{"formula": "NiAuB", "sg": "No. 164", "xc": "r2SCAN meta-GGA", "net magnetic moment [μB/atom]": 0.00}
{"formula": "monoclinic trirutile CrTa2O6", "xc": "r2SCAN+U", "net magnetic moment [μB/atom]": 0.00}
{"formula": "Cu2FeF6", "sg": "No. 14", "xc": "r2SCAN+U", "largest atomic moment [μB]": 3.50, "lead of parallel spins over the best other order [meV per magnetic atom]": -8}
{"formula": "Mn3Si", "sg": "No. 139", "xc": "r2SCAN meta-GGA", "largest atomic moment [μB]": 3.33, "magnetisation [T]": 0.26, "size of the spin polarisation at Fermi level [%]": 77, "lead of parallel spins over the best other order [meV per magnetic atom]": -159, "measured": "Mn3Si (Fm-3m): ordered moment 1.72 μB (single crystal, for Mn, single-crystal neutron diffraction)"}
{"formula": "NbWCo2", "sg": "No. 147", "xc": "r2SCAN meta-GGA", "density [g/cm³]": 11.67, "energy above competing phases [meV/atom]": 51, "cohesive energy [eV/atom]": 5.98, "states at Fermi level [per eV per atom]": 0.53}
{"formula": "Zn3Sc2N4", "sg": "P-3m1", "xc": "r2SCAN meta-GGA", "formation energy [eV/atom]": -0.97}
{"formula": "AgZnInSe3", "sg": "No. 8", "xc": "a photovoltaic cell's simulation (drift-diffusion, with HSE06's gap and AMSET on r2SCAN's bands)", "cell efficiency in sunlight [%]": 8.8, "fill factor in sunlight [%]": 63, "short-circuit current per watt in sunlight [mA/W]": 425, "open-circuit voltage in sunlight [V]": 0.33}
{"formula": "Y5FeRu", "sg": "Cc", "case": "double counting: fixed, bands: r2scan, kelvin: 600", "xc": "r2SCAN+DMFT at 600 K with a fixed double counting, paramagnetic", "paramagnet's gap by DMFT [eV]": 0.0, "mass enhancement by DMFT": 1.10, "electronic heat capacity coefficient γ by DMFT, per formula unit [mJ/(mol K²)]": 15.9, "paramagnet's largest lasting local moment along one axis by DMFT [μB]": 0.40, "largest instantaneous local moment along one axis by DMFT [μB]": 1.84}
{"formula": "SrTa2H6", "sg": "No. 227", "xc": "r2SCAN meta-GGA", "density [g/cm³]": 8.43, "energy above competing phases [meV/atom]": 20, "cohesive energy [eV/atom]": 3.87, "states at Fermi level [per eV per atom]": 0.28}
{"formula": "YMoSe3", "sg": "No. 62", "xc": "r2SCAN+rVV10", "formation energy [eV/atom]": -1.31}
{"formula": "Co2F7", "sg": "No. 15", "xc": "r2SCAN+U", "density [g/cm³]": 3.79, "energy above competing phases [meV/atom]": 58, "states at Fermi level [per eV per atom]": 0.19}
{"formula": "Na2CuNiF6", "sg": "No. 14", "case": "element: Ni", "xc": "PBEsol+U+V (U and V by linear response)", "largest moment of an atom by PBEsol+U+V [μB]": 1.72}